[PBEsol] LiPdGa2 (Fm-3m): average DOS within approximately ±0.2 eV of the Fermi level = 0.226 states/eV per atom, mean carrier speed at the Fermi energy = 10.65 10⁵ m/s, arithmetic mean of the Voigt and Reuss shear moduli = 33.32 GPa, Young's modulus (Voigt–Reuss–Hill average) = 89.87 GPa, C11 = 111.9 GPa, C12 = 92.42 GPa
[PBEsol] Ni3PdIn2 (P-6m2): average DOS within approximately ±0.2 eV of the Fermi level = 0.861 states/eV per atom, arithmetic mean of the Voigt and Reuss shear moduli = 44.69 GPa, Young's modulus (Voigt–Reuss–Hill average) = 120.8 GPa, C11 = 204.6 GPa, C12 = 126.0 GPa, C13 = 80.93 GPa
[PBE] TiNbC (P3m1): average DOS within approximately ±0.2 eV of the Fermi level = 0.999 states/eV per atom, mean carrier speed at the Fermi energy = 2.547 10⁵ m/s
[PBE] hcp hafnium: average DOS within approximately ±0.2 eV of the Fermi level = 0.797 states/eV per atom, mean carrier speed at the Fermi energy = 3.630 10⁵ m/s, arithmetic mean of the Voigt and Reuss shear moduli = 56.56 GPa, Young's modulus (Voigt–Reuss–Hill average) = 144.6 GPa, C11 = 182.8 GPa, C12 = 70.36 GPa [lab value: shear modulus 56 GPa (293 K), Young's modulus 138 GPa (hcp), C11 190.1 GPa (single crystal), C12 77.2 GPa (single crystal, 298 K)]